{"compound": "CaZnO2", "space_group": "P-4m2", "method": "rigid-ion Morse (force field)", "isotropic shear modulus μ (Hill approximation) [GPa]": 12.87, "Young's modulus (Voigt–Reuss–Hill average) [GPa]": 36.76, "C11 [GPa]": 149.7, "C12 [GPa]": 93.62, "C13 [GPa]": 99.64, "C33 [GPa]": 85.72}
{"compound": "Sn2GeSi5", "space_group": "Cm", "system": "-1% uniaxial strain along [100]", "method": "DFT-PBE", "mean atomic volume [Å3/atom]": 24.3}
{"compound": "YInTe2Cl2", "system": "two-dimensional crystal", "method": "DFT-PBE", "remark": "doubtful", "VBM depth below vacuum [eV]": 5.76}
{"compound": "WMoS2Se2", "space_group": "Pm", "system": "+3% biaxial strain in the (001) plane, other dimensions held", "method": "PBE+D3(BJ)", "hole effective mass (harmonic mean over directions) [m0]": 0.698, "E(ε) − E(0) [meV per atom]": 25.29, "average of the two in-plane principal stresses (tension taken as positive) [GPa]": 7.018}
{"compound": "WMoS4", "space_group": "R3m", "method": "GFN1-xTB (tight binding)", "remark": "doubtful: it relaxed to a cell whose proportions differ from the given one's by over 8%", "hole effective mass (harmonic mean over directions) [m0]": 0.664}
{"compound": "Ti2Sn2S7Se", "space_group": "P3m1", "system": "+2.4% uniaxial strain along [1-100]", "method": "DFT (LDA)", "mean atomic volume [Å3/atom]": 20.4}
{"compound": "arsenic", "space_group": "C2/m", "method": "DFT (LDA)", "remark": "doubtful", "total energy with respect to the Pm-3m structure [meV per atom]": 2.88}
{"compound": "cubic SrTiO3", "space_group": "Pm-3m", "system": "-3% uniaxial strain along [001], other dimensions held", "method": "DFT-PBEsol", "computed smallest valence-to-conduction band gap at the same k-point [eV]": 2.131, "lab value": "unstrained SrTiO3 (cubic perovskite, Pm-3m): smallest direct gap = 3.77 eV (single crystal, 300 K, spectroscopic ellipsometry)"}